formula; space group; system; expt.; method; remark; result
rock-salt LiBr; Fm-3m; -; Poisson's ratio 0.256 (298 K, isotropic value quoted from compiled elastic data), longitudinal speed of sound 3.62 km/s (at 298 K), transverse speed of sound 2.072 km/s (NaCl structure, polycrystal, derived from elastic constants and density, VRH average), Debye temperature 340 K; RPBE; -; "Poisson's ratio (Voigt–Reuss–Hill average) 0.264; longitudinal wave velocity of the polycrystalline aggregate 3.491 km s⁻¹; v_t (polycrystal) 1.978 km s⁻¹; θ_D from elastic constants 233.2 K"
monoclinic GeSi7C8; Pm; -; -; PET-OMAD-S (machine-learned potential); -; "G_VRH 171.2 GPa; isotropic Young's modulus in the Voigt–Reuss–Hill (VRH) scheme 403.3 GPa; Poisson's ratio (Voigt–Reuss–Hill average) 0.178; empirical Vickers hardness estimate 25.84 GPa; longitudinal wave velocity of the polycrystalline aggregate 11.02 km s⁻¹; v_t (polycrystal) 6.897 km s⁻¹"
orthorhombic SnSi2O6; C222; with the lattice vectors of TiSi2O6; -; HSEsol; -; theoretical E_gap 4.99 eV
h-BN; -; (0001)-plane biaxial strain: +1%; -; GGA-PBE; doubtful; orientationally averaged effective hole mass (harmonic average) 0.917 m_e
trigonal Ga4TeSe2S; P3m1; -; -; PBE+D3(BJ); -; orientationally averaged effective hole mass (harmonic average) 0.239 m_e
1T-HfSe2; -; -; smallest direct gap 2.02 eV (1T, reflectivity); PBE0; -; theoretical direct band gap 2.900 eV
As4P3Br3; -; freestanding sheet; -; GGA-PBE; doubtful; valence band maximum below the vacuum level 5.40 eV
orthorhombic CoRhAs; Pnma; -; -; GGA-PBE; -; magnetic moment per atom 0.14 Bohr magnetons per atom
β-GaSe; P63/mmc; -; GaSe (phase not stated): formation enthalpy -161.2 kJ/mol, or -0.8354 eV/atom; RPBE+D3; -; ΔE_f -0.62 eV/atom
BP; P63/mmc; -; -; PET-OMAD-S (machine-learned potential); -; energy difference ΔE with respect to the zincblende phase 1144 meV/atom
rhombohedral PbSi5N8; R-3m; -; -; PET-OMat-S (machine-learned potential); -; atomic volume 9.6 Å³ per atom
InTe; C2/m; +1.5% biaxial strain in the (001) plane; -; PBE+D3(BJ); -; "E_strain 2.424 meV/atom; direction-averaged in-plane stress σ_ip (positive for tension) 0.885 GPa"